Computed values

Q: What does RPBE give for TiRuNiPt [P4mm]?
A: The density of electronic states g(E) within roughly 0.2 eV on either side of the Fermi level is 1.068 states/eV per atom and the mean carrier speed at the Fermi energy is 2.142 10⁵ m/s.

Task: estimate the LDA result for LiAuGa$_2$ [Fm-3m] (fixed LiIrGa$_2$ cell).
Answer: density of electronic states g(E) within roughly 0.2 eV on either side of the Fermi level 0.209 states/eV per atom, mean carrier speed at the Fermi energy 10.63 10⁵ m/s, C$_{11}$ 161.9 GPa, C$_{12}$ 164.1 GPa and C$_{44}$ 70.17 GPa

Task: estimate the GGA-PBEsol result for Pd$_2$Ag [Cmcm] (at p = 8 GPa).
Answer: density of electronic states g(E) within roughly 0.2 eV on either side of the Fermi level 0.889 states/eV per atom

Q: What does GGA-PBEsol give for WNbCo$_6$ [P-6m2]?
A: The density of electronic states g(E) within roughly 0.2 eV on either side of the Fermi level is 0.969 states/eV per atom.

Task: estimate the r²SCAN result for TaCo$_2$ [Fd-3m] (+1% equibiaxial strain in (111), other strain components zero).
Answer: density of electronic states g(E) within roughly 0.2 eV on either side of the Fermi level 0.781 states/eV per atom, spin polarization near E$_F$ 21.38 % and maximum site-projected spin moment 1.484 Bohr magnetons

Task: estimate the rSCAN result for HfPtSi$_2$ [Pmma].
Answer: density of electronic states g(E) within roughly 0.2 eV on either side of the Fermi level 0.474 states/eV per atom

Q: What does LDA give for ordered Hf$_{0.25}$Zr$_{0.75}$Si [Pmm2]?
A: The density of electronic states g(E) within roughly 0.2 eV on either side of the Fermi level is 0.423 states/eV per atom.

Q: What does r²SCAN give for PbSi$_7$ [Pm] (fixed GeSi$_7$ cell)?
A: The density of electronic states g(E) within roughly 0.2 eV on either side of the Fermi level is 0.061 states/eV per atom.

Task: estimate the r²SCAN result for NbMoN$_2$ [P-6m2] (under biaxial strain of +2% in the (0001) plane).
Answer: density of electronic states g(E) within roughly 0.2 eV on either side of the Fermi level 0.500 states/eV per atom, mean carrier speed at the Fermi energy 3.685 10⁵ m/s, strain energy 17.33 meV atom⁻¹ and average in-plane stress (tensile positive) 12.97 GPa

Experiment gives Co (Fm-3m) a Young's modulus of 199.7 GPa (β (fcc), 298 K) and a C11 of 225 GPa (298 K). Experiment gives Co (P63/mmc) a shear modulus of 75 GPa.
Task: estimate the GGA-PBE result for fcc Co.
Answer: density of electronic states g(E) within roughly 0.2 eV on either side of the Fermi level 1.192 states/eV per atom, mean carrier speed at the Fermi energy 3.671 10⁵ m/s, spin polarization near E$_F$ -74.49 %, G$_{Hill}$ 101.6 GPa, VRH-averaged elastic modulus E 263.2 GPa and C$_{11}$ 294.1 GPa

Q: What does rSCAN give for MgCu$_2$ [P6/mmm] (fixed LaCu$_2$ cell)?
A: The density of electronic states g(E) within roughly 0.2 eV on either side of the Fermi level is 0.347 states/eV per atom and the mean carrier speed at the Fermi energy is 10.06 10⁵ m/s.

Task: estimate the GGA-PBEsol result for PdNiSi [F-43m].
Answer: density of electronic states g(E) within roughly 0.2 eV on either side of the Fermi level 0.583 states/eV per atom and mean carrier speed at the Fermi energy 6.924 10⁵ m/s

Q: What does GGA-PBE give for CoAuCu2Sn4 [P3m1] (-3% uniaxial strain along [11-20], other dimensions held)?
A: The density of electronic states g(E) within roughly 0.2 eV on either side of the Fermi level is 0.399 states/eV per atom, the strain energy is 7.499 meV atom⁻¹ and the σ$_{uniaxial}$ (tensile > 0) is -4.084 GPa.

Q: What does PBE+D3(BJ) give for gray tin (Sn) (under biaxial strain of -1% in the (001) plane)?
A: The density of electronic states g(E) within roughly 0.2 eV on either side of the Fermi level is 0.061 states/eV per atom, the strain energy is 1.272 meV atom⁻¹ and the average in-plane stress (tensile positive) is -0.587 GPa.

Task: estimate the GGA-PBE result for a two-dimensional crystal of HfNbS$_4$ (uniaxial Δa/a$_0$ = +2.4% at fixed transverse dimensions, with a the shortest lattice vector).
Answer: density of electronic states g(E) within roughly 0.2 eV on either side of the Fermi level 0.407 states/eV per atom

Q: What does GGA-PBE give for CaCdSn2 [P4/mmm] (+1.2% biaxial strain in the (001) plane)?
A: The density of electronic states g(E) within roughly 0.2 eV on either side of the Fermi level is 0.412 states/eV per atom, the strain energy is 1.280 meV atom⁻¹ and the average in-plane stress (tensile positive) is 0.846 GPa.

Q: What does GGA-PBEsol give for HfWNbN$_3$ [Imm2]?
A: The density of electronic states g(E) within roughly 0.2 eV on either side of the Fermi level is 0.395 states/eV per atom.

Task: estimate the GGA-PBEsol result for IrPtSi$_2$ [Pmn2$_1$].
Answer: density of electronic states g(E) within roughly 0.2 eV on either side of the Fermi level 0.135 states/eV per atom

Task: estimate the GGA-PBEsol result for ordered NbAs$_{0.5}$P$_{0.5}$ [Imm2] (under biaxial strain of -0.75% in the (001) plane).
Answer: density of electronic states g(E) within roughly 0.2 eV on either side of the Fermi level 0.178 states/eV per atom, strain energy 2.183 meV atom⁻¹ and average in-plane stress (tensile positive) -2.670 GPa

Task: estimate the GGA-PBEsol result for HfZr2Nb2N5 [Cm] (-3% uniaxial strain along [010]).
Answer: density of electronic states g(E) within roughly 0.2 eV on either side of the Fermi level 0.337 states/eV per atom and σ$_{uniaxial}$ (tensile > 0) -12.13 GPa

Q: What does GGA-PBEsol give for CuAl$_3$ [C2/m] ([100] axis strained uniaxially by +1.2%)?
A: The density of electronic states g(E) within roughly 0.2 eV on either side of the Fermi level is 0.354 states/eV per atom, the strain energy is 0.483 meV atom⁻¹ and the σ$_{uniaxial}$ (tensile > 0) is 0.777 GPa.

Task: estimate the PBE+D3(BJ) result for NaCl-type InTe (under biaxial strain of -3.6% in the (001) plane).
Answer: density of electronic states g(E) within roughly 0.2 eV on either side of the Fermi level 0.357 states/eV per atom, strain energy 27.76 meV atom⁻¹ and average in-plane stress (tensile positive) -4.488 GPa

Task: estimate the r²SCAN result for Co$_2$InP [P2$_1$] (remark: doubtful: the average over energy may be far from the value at the Fermi level itself, and can even change the other way).
Answer: density of electronic states g(E) within roughly 0.2 eV on either side of the Fermi level 0.320 states/eV per atom

Task: estimate the LDA result for CSi$_7$ [Amm2] (+2.4% equibiaxial strain in (100), other strain components zero).
Answer: density of electronic states g(E) within roughly 0.2 eV on either side of the Fermi level 0.077 states/eV per atom, strain energy 16.28 meV atom⁻¹ and average in-plane stress (tensile positive) 6.160 GPa